Simulation summary

Task: estimate the rev-vdW-DF2 result for YLF (LiYF₄) (I4₁/a).
Answer: E_form -3.90 eV atom⁻¹

Q: What does r²SCAN0 give for Hf2InC MAX phase (P63/mmc)?
A: The E_form is -0.89 eV atom⁻¹.

Q: What does PBE0 give for CaZn2P2 (P-3m1)?
A: The E_form is -0.82 eV atom⁻¹.

As measured, ErPt2 (Fd-3m) has a formation enthalpy of -323.3 kJ/mol (powder, direct synthesis calorimetry).
Task: estimate the BEEF-vdW result for ErPt2 (Fd-3m).
Answer: E_form -1.07 eV atom⁻¹

Task: estimate the RPBE result for Mg₃SrSiN₄ (I4₁/a).
Answer: E_form -0.81 eV atom⁻¹

Task: estimate the MS2 result for Sn₂Na₃ClF₆ (R3̄c).
Answer: E_form -2.36 eV atom⁻¹

Q: What does AM05 give for thallium gallium telluride (TlGaTe₂) (I4/mcm)?
A: The E_form is -0.34 eV atom⁻¹.

Q: What does r²SCAN+D4 give for defect chalcopyrite mercury indium selenide?
A: The E_form is -0.59 eV atom⁻¹.

Task: estimate the revPBE+D3 result for SnGeS₃ (P2₁/c).
Answer: E_form -0.44 eV atom⁻¹

Q: What does DFT (PBEsol) give for manganese phosphorus triselenide (MnPSe₃) (R3̄)?
A: The E_form is -0.21 eV atom⁻¹.

Task: estimate the rVV10 result for C14 HfAl2 (P63/mmc).
Answer: E_form -0.45 eV atom⁻¹

Experiment gives GaFeCo2 (Fm-3m) a formation enthalpy of -103.2 kJ/mol (powder, 298 K, high-temperature direct synthesis calorimetry).
Task: estimate the HSE06+D3 result for L21 GaFeCo₂.
Answer: E_form -0.30 eV atom⁻¹

Experiment gives Sb2O3 (Fd-3m) a formation enthalpy of -708.8 kJ/mol (cubic, 298 K).
Q: What does PET-MAD (a learned potential that was trained on r²SCAN), at its own relaxed structure and not DFT's give for Sb2O3 (Fd-3m)?
A: The E_form is -1.38 eV atom⁻¹.

In experiments on IrSc (Pm-3m), the formation enthalpy is -180 kJ/mol (give or take 0.031, by direct synthesis calorimetry).
Task: estimate the RPBE result for B2 IrSc.
Answer: E_form -0.99 eV atom⁻¹

Task: estimate the r²SCAN+rVV10, corrected for spin-orbit coupling result for scheelite-type hafnium germanate.
Answer: E_form -2.90 eV atom⁻¹

Q: What does OFR2 give for AgTlSe₂ (P3̄1m)?
A: The E_form is 0.05 eV atom⁻¹.

In experiments on ZnSiP2 (I-42d), the formation enthalpy is -123.9 kJ/mol.
Q: What does rVV10 give for chalcopyrite ZnSiP2 (I-42d)?
A: The E_form is -0.34 eV atom⁻¹.

Experiment gives Au2Y (I4/mmm) a formation enthalpy of -253.8 kJ/mol (high-temperature direct synthesis calorimetry).
Q: What does revPBE give for Au₂Y (I4/mmm)?
A: The E_form is -0.87 eV atom⁻¹.

Task: estimate the r²SCAN+D3 result for half-Heusler BiPtLu.
Answer: E_form -1.10 eV atom⁻¹

Q: What does HSE06, corrected for spin-orbit coupling give for Cs2AgBiCl6 double perovskite (Fm-3m)?
A: The E_form is -1.41 eV atom⁻¹.

As measured, SrMoO4 (I41/a) has a formation enthalpy of -1549 kJ/mol (298 K, Kubaschewski's thermochemical tables).
Q: What does optB88-vdW give for scheelite-type SrMoO4 (I41/a)?
A: The E_form is -2.83 eV atom⁻¹.

As measured, PtPr (Cmcm) has a formation enthalpy of -206.9 kJ/mol, or -1.072 eV/atom (298 K, high temperature calorimetry).
Q: What does HSEsol give for PtPr (Pnma)?
A: The E_form is -1.20 eV atom⁻¹.

Q: What does vdW-DF2 give for alpha-boron suboxide?
A: The E_form is -0.77 eV atom⁻¹.

Measurements on RhTi (phase not stated) find a formation enthalpy of -143 kJ/mol (calorimetry at 1400 K, high-temperature mixing calorimetry).
Q: What does AM05 give for tetragonal RhTi?
A: The E_form is -0.73 eV atom⁻¹.